First-principles data

InRbS2 (space group C2/c, #15)
functional: PBE0
volume per atom: 30.4 Å³ per atom
lab value: volume 29.33 Å³/atom (diffraction)

In3CuK2Se6 (space group C2/c, #15)
functional: HSEsol
heat of formation: -0.89 eV per atom

alpha-sodium metavanadate
functional: HSEsol
volume per atom: 13.8 Å³ per atom
lab value: NaVO3 (Cc): volume 13.74 Å³/atom (diffraction)

PtMo (space group Pmma, #51)
functional: LAK
volume per atom: 15.6 Å³ per atom

Ba4B11O20F (space group Cmc21, #36)
functional: rVV10
heat of formation: -2.82 eV per atom

rock salt magnesium sulfide
functional: rev-vdW-DF2
volume per atom: 17.7 Å³ per atom
lab value: volume 17.61 Å³/atom (diffraction)

VAgCs2S4 (space group Fddd, #70)
functional: HSEsol
heat of formation: -1.10 eV per atom

TiCu3LiS4 (space group P-43m, #215)
functional: HSEsol
heat of formation: -1.00 eV per atom

tetragonal thallium indium ditelluride (space group I4/mcm, #140)
functional: HSE
calculated smallest direct gap: 1.20 eV

A15 trichromium silicide
functional: r2SCAN+D4
Cr spin magnetic moment m_s: 0.85 μB

LaVO4 (lanthanum vanadate) (space group P21/c, #14)
functional: r²SCAN
cohesive energy E_coh: 6.59 eV per atom

orthorhombic LaFeO3 (space group Pnma), on the r2SCAN+U structure
functional: r2SCAN with its own U and V
Fe spin magnetic moment m_s: 4.00 μB
lab value: ordered moment 4.6 μB (orthorhombic perovskite, for Fe)

Ir3La (space group R-3m, #166)
functional: revPBE
heat of formation: -0.52 eV per atom

NbSe3 (niobium triselenide) (space group P21/m, #11)
functional: HSEsol
volume per atom: 21.4 Å³ per atom
lab value: volume 21.39 Å³/atom (diffraction)

CaNb2O6 (space group Pbcn)
functional: RPBE
unit-cell edge length a: 15.211 Å
lattice constant b: 6.059 Å
lattice constant c: 5.279 Å
lab value: a = 14.926, b = 5.752, c = 5.204 Å (diffraction, on the paper's own axes)

brown phase CuNd2BaO5
functional: PBE+D3
unit-cell edge length a: 6.710 Å
lattice constant c: 5.832 Å
lab value: a = 6.695, c = 5.819 Å (diffraction)

Mo (space group Im-3m)
functional: OFR2
unit-cell edge length a: 3.137 Å
lab value: a = 3.14 Å (bcc, 298 K)

L12 Rh3Zr
functional: r2SCAN+D3
unit-cell edge length a: 3.911 Å
lab value: a = 3.921 Å (Cu3Au type)

orthorhombic zinc monoantimonide
functional: vdW-DF-cx
orientation-averaged shear modulus G: 30.5 GPa
E_iso: 77.4 GPa
isotropic Poisson's ratio: 0.267
elastic tensor component C11: 93.5 GPa
elastic tensor component C12: 34.5 GPa
elastic tensor component C13: 35.3 GPa
lab value: shear modulus 30.6 GPa (polycrystal, 295 K, from ultrasonic speeds and density), Young's modulus 80.6 GPa (single crystal, 300 K, Hill average of ultrasonic elastic constants), Poisson's ratio 0.253 (single crystal, 300 K, Hill average of ultrasonic elastic constants)

orthorhombic neodymium orthoferrite
functional: RPBE
remark: 4f levels left out
calculated smallest direct gap: 0.80 eV
lab value: optical gap 2.06 eV (orthorhombic)

NiYC2 (space group Amm2, #38)
functional: revTPSS
unit-cell edge length a: 3.565 Å
lattice constant b: 4.492 Å
lattice constant c: 5.988 Å
lab value: a = 3.573, b = 4.508, c = 6.035 Å (orthorhombic CeNiC2-type, Amm2 setting, powder XRD, on the paper's own axes)

Heusler SnTiNi2
functional: AM05
net spin moment: 0.00 μB per atom

forsterite (magnesium orthosilicate) (space group Pnma, #62), r²SCAN-relaxed geometry
functional: G₀W₀@PBE
calculated smallest direct gap: 8.00 eV
lab value: band gap 8.4 eV (forsterite, single crystal)

PrPt (space group Pnma)
functional: AM05
heat of formation: -1.03 eV per atom
lab value: PrPt (Cmcm): formation enthalpy -206.9 kJ/mol (298 K, high temperature calorimetry)

CdYCsSe3 (space group Cmcm, #63)
functional: GGA-PBEsol
heat of formation: -1.38 eV per atom

Zn2PN3 (space group Cmc21, #36), r²SCAN-relaxed geometry
functional: an optimally tuned hybrid with spin-orbit coupling
calculated bandgap: 4.66 eV
lab value: band gap 3.7 eV (powder, diffuse reflectance)

α-CsCl (space group Pm-3m)
functional: SCAN
heat of formation: -2.27 eV per atom
lab value: formation enthalpy -443.1 kJ/mol (298.15 K, evaluated thermochemical data)

Cs2ZnGe3S8 (space group P21/c)
functional: HSE
remark: it relaxed far from the starting structure
unit-cell edge length a: 7.343 Å
lattice constant b: 17.077 Å
lattice constant c: 15.766 Å
β: 120.83 deg

ZrCuRbS3 (space group Cmcm, #63)
functional: optB86b-vdW
unit-cell edge length a: 3.746 Å
lattice constant b: 14.536 Å
lattice constant c: 9.774 Å
lab value: a = 3.76 Å (single crystal, 293 K, single-crystal X-ray diffraction, on the paper's own axes)

HoN (holmium nitride) (space group Fm-3m, #225)
functional: GGA-PBEsol
unit-cell edge length a: 4.820 Å
lab value: a = 4.874 Å (NaCl type)

B1 rubidium chloride
functional: BEEF-vdW
remark: without LO-TO splitting
maximum zone-center phonon frequency (no LO-TO splitting): 104 cm⁻¹
lab value: RbCl (Fm-3m): highest zone-centre phonon 118 cm⁻¹ (film, far-infrared transmission)

scheelite hafnium germanate
functional: PBE0
volume per atom: 10.3 Å³ per atom
lab value: volume 10.34 Å³/atom (diffraction)